Calculated properties

the Sr2CaZn9(100) surface (C2/m) (4.5 Å film) was studied in r²SCAN, where its E_surf equals 0.72 J/m^2.
A Br dopant on an O site (BrO) (site 2 of 4) in InCuGa2O4 (P-1) (1 in 16) was studied in HSE12s, where its DOS within ~0.4 eV of EF equals 0.069 states/eV per atom.
the PtCu2(11-20) surface (P-3m1) (5.3 Å film) was studied in HSE (remark: doubtful: it includes the strain energy of another functional's geometry), where its E_surf equals 1.79 J/m^2.
AuCu6In2 (C2/m) was studied in r²SCAN, where its ΔEf equals -0.01 eV per atom.
Within HSE, a neutral Ca-on-Sn antisite (CaSn) in CaZnSn (F-43m) (24-atom cell) is found to have a DOS within ~0.4 eV of EF of 0.255 states/eV per atom.
the PdCu4(010) surface (C2/m) (7.3 Å film) was studied in PET-OMat-S (machine-learned potential), where its E_surf equals 1.57 J/m^2.
Within r²SCAN, the LuAuSi(11-20) surface (P-6m2) (6.4 Å film) is found to have an E_surf of 1.49 J/m^2.
Mn4Ir2Co4CuAuAl4 (I-42m) was studied in GGA-PBEsol, where its ΔEf equals -0.33 eV per atom.
A slab model of the (001) surface of LaRhAl2 (about 11 Å thick (on the ordered crystal's own axes), with Sn for the outermost Al) was studied in DFT-LDA, where its work function φ equals 4.31 eV.
A neutral Sn-on-Cu antisite (SnCu) in Pd2CuSn (P4/mmm) (32-atom cell, from the pure elements) was studied in r²SCAN, where its ΔEf equals 1.05 eV.
Within GGA-PBEsol, CaZn2Sb2 (P-3m1) is found to have a ΔEf of -0.43 eV per atom.
Within GGA-PBEsol, a Zr dopant on a Hf site (ZrHf) (site 2 of 2) in Hf3N4 (C2/m) (1 in 12) is found to have a substitutional energy of 0.15 eV.
Within AM05, PtNiCu2 (I4/mmm) is found to have a DOS within ~0.4 eV of EF of 1.413 states/eV per atom.
A slab model of the (100) surface of La3PtTe2 (about 9 Å thick (on the ordered crystal's own axes), with Se for the outermost Te) was studied in MS1, where its work function φ equals 2.69 eV.
A neutral missing In atom (VIn) (site 4 of 5) in Ag3In5 (Pmm2) (32-atom cell) was studied in BEEF-vdW, where its DOS within ~0.4 eV of EF equals 0.383 states/eV per atom.
The (110) surface of Au2AgZn (P4/mmm) (6.3 Å film) was studied in HSE, where its work function φ equals 4.53 eV.
Within HSEsol, a Fe dopant on a vanadium site (Fe_{V}) (site 1 of 3) in TiTa2V3C3 (P3m1) (1 in 12) is found to have a DOS within ~0.4 eV of EF of 0.322 states/eV per atom.
Within HSE, Sc2Pd9Te (P4/mmm) is found to have a DOS within ~0.4 eV of EF of 0.376 states/eV per atom.
A P dopant on a S site (PS) (site 2 of 4) in Hf2S2SeTe (P1) (1 in 8) was studied in rVV10 (remark: doubtful: it relaxed to a cell whose proportions differ from the given one's by over 8%), where its substitutional energy equals 2.19 eV.
Within DFT-LDA, a neutral missing Pt atom (VPt) (next to 4 Sb and 2 Sn) in Pt2SnSb3 (Pm) (24-atom cell) is found to have a DOS within ~0.4 eV of EF of 0.375 states/eV per atom.
the MgCu5(110) surface (C2/m) (10.0 Å film) was studied in DFT-LDA, where its work function φ equals 4.73 eV.
Within r²SCAN, the HgCd2(001) surface (I4/mmm) (4.3 Å film) is found to have a DOS within ~0.2 eV of EF of 0.385 states/eV per atom.
A (110) film of MgScRhPd (about 11 Å thick, with Cd for the outermost Mg) was studied in HSE, where its calculated energy gap equals 0.00 eV.
Within HSE, the (100) surface of SrAu2Zn2 (I4/mmm) (4.2 Å film) (remark: doubtful: the k-mesh, or the interpolation on it, may be too coarse) is found to have a work function φ of 3.38 eV.
Within r2SCAN+D3(BJ), an ultrathin sheet of Ga2TeS (P-3m1) (4 layers) is found to have a hole effective mass (harmonic mean over directions) of 0.197 m₀.
Within GGA-PBEsol, Ca4SnO5 (I4) is found to have a cell parameter a of 7.569 angstrom, a c lattice constant of 4.949 angstrom, a crystal density of 4.205 g/cm³, an average nearest-neighbor distance ⟨dNN⟩ of 2.259 angstrom and an average distance from Sn to its 6 nearest neighbors of 2.488 angstrom.
Within MACE-MPA-0 (machine-learned potential), the Ti3Ni3GeSi2(10-10) surface (P-62m) (10.5 Å film) is found to have an E_surf of 2.59 J/m^2.
SrCaCd2P3 (Cm) was studied in GGA-PBEsol, where its ΔEf equals -0.72 eV per atom.
The (110) surface of MnAuAg (I4mm) (11.8 Å film) was studied in HSEsol, where its calculated energy gap equals 0.00 eV.
Experimentally, CuWO4 (triclinic cuproscheelite, P-1) has an ordered moment of 0.67 μB (for Cu). Within BEEF-vdW, CuWO4 (P21/c) (remark: not the ground state; doubtful: the moment doesn't fit the electron count, so bands are partly filled on this k-mesh) is found to have a maximum site-projected spin moment of 0.586 μB.
Within TM, L12 TiPd3 (Pm-3m) is found to have a DOS within ~0.4 eV of EF of 0.826 states/eV per atom.
Within PBE0, In7Te10 (R32) is found to have a calculated largest gap near EF of 2.440 eV and a calculated E_LUMO − E_HOMO of 2.440 eV.